Computed values

SrPbNiWO6 (F-43m) was studied in r²SCAN, where its net magnetization equals 0.2 Bohr magnetons per atom. An I_Te center in Hf2Se5TeZr (P3m1) (1 of 4 replaced) was studied in rev-vdW-DF2 (remark: doubtful), where its electronic density of states near the Fermi level (within about 0.4 eV) equals 0.167 states/eV per atom. Within LDA, ordered Cd0.5Zn0.5O (Pmc2_1) is found to have an E_f of -1.5 eV atom⁻¹. Within r²SCAN+SOC, an Ag2BiLi4Pb(11-20) slab (R3m) (9.4 Å thick) is found to have a work function Φ of 4.0 eV. A sheet of HfTiS2Se2 (Pm) (1 layer) was studied in RPBE (remark: doubtful: the gap is so narrow that the bands may be crossed or inverted), where its calculated direct gap Eg,dir equals 0.163 eV. A neutral H_i center in beta-tin Si (I4_1/amd) (32 atoms/cell) was studied in r²SCAN (remark: doubtful: the k-mesh, or the interpolation on it, may be too coarse), where its electronic density of states near the Fermi level (within about 0.4 eV) equals 0.367 states/eV per atom. Within r²SCAN, a MoTi(100) slab (Cmmm) (6.3 Å thick) is found to have an electronic density of states near the Fermi level (within about 0.2 eV) of 1.368 states/eV per atom. Within LDA, PbSe2Zn (R3m) is found to have a calculated direct gap Eg,dir of 0.672 eV. ordered In0.5Ga0.5Se (R3m) (ε_biaxial = +2%, strain plane (0001) in the ordered-cell basis) was studied in PBE+D3(BJ), where its a-axis length equals 3.971 Å and its lattice parameter c equals 23.99 Å. A neutral V_S center in CoSSb (P2_13) (24-atom cell, μi = μi(pure element)) was studied in MS2 (remark: doubtful: it includes the strain energy of another functional's geometry), where its E_f equals 3.4 eV. Within LDA, a neutral V_Bi center in BiO2TeY (I4mm) (25 atoms/cell) is found to have a calculated largest energy gap near the Fermi level of 1.521 eV and a calculated energy gap between occupied and unoccupied states of 0.000 eV. Within GGA-PBEsol, an alpha-LiNOSi(100) slab (13.1 Å thick) is found to have a calculated Eg of 3.6 eV. stishovite (O2Si) (P4_2/mnm) was studied in HSE06@PBE, where its calculated Eg equals 7.2 eV. As measured, it has an optical gap of 8.75 eV (single crystal, 290 K, optical absorption threshold). an Al3AsP2(010) slab (Imm2) (11.7 Å thick) was studied in GGA-PBEsol, where its VBM depth below vacuum equals 5.5 eV. ordered Ge0.5Si0.5O2 (C2) was studied in GGA-PBE, where its minimum nearest-neighbour distance equals 1.631 Å. A (100)-cut slab of BiIn (thickness ~12 Å, P replacing the outermost Bi atoms) was studied in GGA-PBEsol (remark: doubtful), where its electronic density of states near the Fermi level (within about 0.2 eV) equals 0.251 states/eV per atom. The (10-11) surface of hexagonal La2O2S (P-3m1) (6.2 Å film) was studied in SevenNet-l3i5+D3(BJ) (machine-learned potential), where its surface energy σ equals 0.8 J/m2. a CoFe(11-20) slab (R-3m) (8.7 Å thick) was studied in MACE-MPA-0 (machine-learned potential), where its surface energy σ equals 2.4 J/m2. A 2D slab of BN (Fmm2) (4-layer) was studied in rev-vdW-DF2, where its electron affinity χ equals 2.2 eV. As measured, BN (cubic, F-43m) has an electron affinity of -0.3 eV. The (11-20) surface of AlBN2 (P3m1) (7.1 Å film) was studied in HSE06@PBE, where its electron affinity χ equals 2.2 eV. Within GGA-PBE, an O4TaY(010) slab (P2_1/c) (4.9 Å thick) is found to have a surface energy σ of 0.7 J/m2. Within LDA, Al2Cu (P-3m1) is found to have an electronic density of states near the Fermi level (within about 0.2 eV) of 0.269 states/eV per atom. Within LDA, an Al3Ir(11-20) slab (P6_3/mmc) (8.6 Å thick) is found to have a surface energy σ of 1.6 J/m2. Within HSE06@PBE, a 2D slab of ordered Sn0.5Ge0.5S2 (I4_1/a) (1 ML) is found to have a VBM depth below vacuum of 6.5 eV.